Simulation summary

formula & space group & system & method & V/N [Å³/atom] & lab value \\
\hline
Ba2Al2O5 & P4/mmm & at 20 GPa & WC & 12 & - \\
As2Se3 & C2/m & at 1.5 GPa & r²SCAN+D3(BJ) & 23 & As2Se3 (C2/m) at ambient pressure: volume 23.13 Å³/atom (diffraction) \\
tetragonal Co$_{2}$ZrGe$_{3}$ & No. 139 & (001) plane strained biaxially by -2% & r²SCAN & 15 & - \\
orthorhombic Ti$_{2}$I$_{5}$Br & No. 38 & - & DFT-LDA & 30 & - \\
monoclinic CdSr$_{2}$O$_{2}$I$_{2}$ & No. 12 & - & GGA-PBEsol & 25 & - \\
orthorhombic Cd$_{5}$Mg$_{2}$O$_{7}$ & No. 44 & - & PET-OMat-S (machine-learned potential) & 16 & - \\
1T-palladium diselenide & No. 164 & [0001] axis strained uniaxially by -2.4% & revTPSS & 20 & unstrained PdSe2 (Pbca): volume 21.20 Å³/atom (diffraction) \\
monoclinic Zn$_{6}$AgCuMg & No. 8 & (010) plane strained biaxially by -0.75% & r²SCAN & 14 & - \\
IrTl2PO8 & Cmmm & - & SCAN+rVV10 & 12 & - \\
orthorhombic Ti$_{5}$Si & No. 65 & - & HSE & 16 & - \\
monoclinic SnCd$_{2}$GeP$_{3}$As & No. 8 & - & GGA-PBEsol & 24 & - \\
B6Bi & R-3m & - & GGA-PBEsol & 11 & - \\